Computed values

Task: estimate the HSE06@PBE result for Y$_{2}$HgZrO$_{6}$ (yttrium mercury zirconium oxide) (P2$_{1}$/c).
Answer: computed band gap 3.86 eV

Q: What does HSE06@PBE give for 4H-SiC (P6$_{3}$mc) (under 2.5 GPa pressure)?
A: The computed band gap is 3.18 eV.
Experimentally, SiC (4H polytype, P63mc) at ambient pressure has a band gap of 3.26 eV.

Task: estimate the PBEsol result for GaP (gallium phosphide) (R-3m).
Answer: computed band gap 0.68 eV
In experiments on GaP (phase not stated), the band gap is 2.3 eV (rounded value).

Q: What does PBE give for L12 Ni$_{3}$Fe (in the unit cell of Ni$_{3}$Al)?
A: The computed band gap is 0.00 eV.

Task: estimate the PBE result for SnZrO$_{3}$ (tin zirconium oxide) (Pm-3m).
Answer: computed band gap 1.79 eV

Q: What does PBE give for wurtzite-derived MgGeN$_{2}$?
A: The computed band gap is 2.86 eV.
Experimentally, MgGeN2 (Pna21) has a band gap of 4.28 eV (film, optical transmittance).

Task: estimate the TPSS result for In5Al2P5Sb2 (R3m).
Answer: computed band gap 0.00 eV

Q: What does HSEsol give for cubic PbHfO$_{3}$ (Pm-3m)?
A: The computed band gap is 3.42 eV.
Measurements on PbHfO3 (perovskite, Pbam) find a band gap of 3.4 eV (optical measurement).

Task: estimate the HSE06@PBE result for AgNaHI (P4mm).
Answer: computed band gap 0.96 eV

Task: estimate the PBEsol result for La2Au3Sb (Pmm2) (+1% biaxial strain in the (001) plane, other dimensions held).
Answer: computed band gap 0.00 eV

Task: estimate the PBE0 result for RbSnBr$_{3}$ (rubidium tin bromide) (Pm-3m).
Answer: computed band gap 2.14 eV

Q: What does GW (G₀W₀@PBE) give for B1 LiCl (+0.8% [001] uniaxial strain)?
A: The computed band gap is 9.03 eV.
In the lab, unstrained LiCl (rock salt, Fm-3m) shows a band gap of 9.4 eV (mostly low-temperature values).

Q: What does SCAN give for ZnGeO$_{3}$ ilmenite?
A: The computed band gap is 2.95 eV.

Task: estimate the PBEsol result for Ga$_{2}$Ni$_{2}$Sn intermetallic (P4/mbm).
Answer: computed band gap 0.00 eV

Task: estimate the HSE06 result for ordered In$_{0.5}$Al$_{0.5}$Sb (R3m) (in the unit cell of GaAlSb$_{2}$).
Answer: computed band gap 1.31 eV

Q: What does r2SCAN give for TaMnFe intermetallic (Amm2)?
A: The computed band gap is 0.00 eV.

Q: What does LDA give for Mg3SeTe2 (P3m1) (+1% biaxial strain in the (0001) plane, other dimensions held)?
A: The computed band gap is 1.58 eV.

Q: What does revPBE give for GeSc$_{2}$SeTe$_{3}$ (Imm2)?
A: The computed band gap is 0.34 eV.

Q: What does HSE06@PBE give for Cs$_{2}$SnCdI$_{6}$ (cesium tin cadmium iodide) (P4/m) ((100) plane strained biaxially by +0.75%)?
A: The computed band gap is 1.21 eV.

Q: What does WC give for orthorhombic LaTiO$_{3}$ ((001) plane strained biaxially by -1.5%)?
A: The computed band gap is 0.00 eV.
Experimentally, unstrained LaTiO3 (Pnma) has a band gap of 0.2 eV (300 K, optical conductivity).

Task: estimate the LDA result for β-TaNO (+1.5% strain along [100], no Poisson relaxation).
Answer: computed band gap 1.87 eV
Measurements on unstrained TaNO (P21/c) find a band gap of 2.4 eV.

Task: estimate the HSE06 result for Cs$_{2}$S$_{3}$ (cesium sulfide) (Cmc2$_{1}$) (under biaxial strain of +2% in the (010) plane, other dimensions fixed).
Answer: computed band gap 2.40 eV

Task: estimate the PBE result for La$_{2}$YLuO$_{6}$ (lanthanum yttrium lutetium oxide) (P3m1).
Answer: computed band gap 3.46 eV

Task: estimate the HSE06@PBE result for ordered GaTe$_{0.25}$Se$_{0.25}$S$_{0.5}$ (P3m1).
Answer: computed band gap 0.85 eV